Benchmark for LaGe (Cmcm)

Volume. Calculations give 26.94 Å³/atom with DFT (r2SCAN), 27.08 Å³/atom with PET-OMat-S (machine-learned potential), 26.57 Å³/atom with r²SCAN+rVV10, 25.77 Å³/atom with DFT (PBEsol) and 26.71 Å³/atom with PET-MAD-S 1.6 (machine-learned potential). In the lab it is 26.46 Å³/atom (diffraction).